1. SnK2O3 [Pnma]: r2SCAN meta-GGA depth of the self-trapped hole's level 1.88 eV, hole self-trapping energy 0.82 eV
2. Mo3Te4 [R-3]: r2SCAN meta-GGA density 7.17 g/cm³, energy above competing phases -42 meV/atom, cohesive energy 4.01 eV/atom, states at Fermi level 0.31 per eV per atom
3. RhAcSr [Pnma]: r2SCAN meta-GGA net moment 0.00 μB/atom
4. Sn4Ga7Mg4BiN16(101) [I-4]: r2SCAN meta-GGA surface energy 1.59 J/m2
5. CuCe3Si2 [Pnma]: r²SCAN+rVV10 bulk modulus 55 GPa
6. Dy2SbSe(010) [Pmmn]: r²SCAN+rVV10 surface energy 0.70 J/m2
7. Ni4Mn [Cmmm]: revTPSS net moment 1.16 μB/atom; vs expt.: Ni0.8Mn0.2 (alloy): saturation moment per atom = 0.43 μB (96 K, at elevated temperature, not extrapolated to 0 K, magnetization)
8. CuTiTe2 [P21/m], (10-1) surface: r2SCAN meta-GGA work function 4.65 eV
9. Al8Mn4Zr [I4/mmm]: r2SCAN meta-GGA net moment 0.74 μB/atom
10. AlCd2AgTe4 [I-42m], Mg_i: the study of a defect (r²SCAN+rVV10, against HSE06's band edges) defect's formation energy in mid-gap, under the growth that favours it 2.00 eV, interstitial's formation energy in mid-gap, from its element 0.28 eV
11. MoSi2-type Zr2Pd [I4/mmm]: r²SCAN+rVV10 energy of formation -0.49 eV/atom
12. NiB2O4 [C2/c]: r²SCAN+U energy of formation -2.26 eV/atom
13. VSr2O4 [P-1]: r²SCAN+U largest atomic moment 0.76 μB, magnetisation 0.00 T, lead of parallel spins over the best other order -11.3 meV per magnetic atom
14. erlichmanite (OsS2): r²SCAN+rVV10 calculated band gap 0.12 eV; vs expt.: optical gap = 2.0 eV (pyrite, polycrystal)
15. PdRuNb6(312) [Pm-3]: r2SCAN meta-GGA work function 3.92 eV
16. Mn2CoO3 [P-3m1]: r²SCAN+U net moment 0.00 μB/atom
17. Li5Ni3Mn2O10 [P1]: r²SCAN+U bulk modulus 134 GPa
18. AlHg2CuS4 [I-4]: HSE06 hybrid DFT energy of formation -0.61 eV/atom
19. CrVO4-type VPO4 [Cmcm]: r²SCAN+U+rVV10 (remark: with a gain too small to trust) twist of the spin spiral 208 ° per nm, period of the spin spiral 17 Å, angle from collinear of the spiral's nearest spins that turn 54 °
20. MnCo2Ga4 [R-3m], (01-15) surface: r2SCAN meta-GGA adsorption energy of whole H2 in r2SCAN -0.53 eV
21. FeIn3Al8Sb12 [P1]: HSE06 hybrid DFT calculated band gap 0.71 eV
22. In5P3Te3 [Cm]: HSE06 hybrid DFT volume 30.1 Å³/atom
23. AgYTe2 [P-421m]: r2SCAN meta-GGA volume 29.9 Å³/atom
24. GaZr3C(011) [Cmcm]: r2SCAN meta-GGA adsorption energy of whole H2O in r2SCAN -1.29 eV
25. GaSb15Br48 [Cm]: HSE06+D3 calculated band gap 3.35 eV
26. Fe4Mn [Fmmm]: r2SCAN meta-GGA energy of the cheapest swap of two unlike atoms -0.12 eV
27. FeMn2Ge3(221) [Cmmm]: r2SCAN meta-GGA surface energy 1.41 J/m2
28. Ga5CuSe8 [P-42m]: DD-r²SCANH with spin-orbit coupling excess of the least direct gap over the band gap by DD-r2SCANH 0.04 eV
29. chalcopyrite LiInSe2 [I-42d], (211) surface: r²SCAN+rVV10 surface energy 0.68 J/m2
30. gamma-GaSe [R3m]: HSE06+D3 calculated band gap 1.74 eV; vs expt.: band gap = 2.0 eV
31. La36WMo5O72 [P-1]: r2SCAN meta-GGA net moment 0.00 μB/atom
32. LaSeS5 [P1]: r²SCAN+rVV10 shear modulus 9 GPa, Young's modulus 24 GPa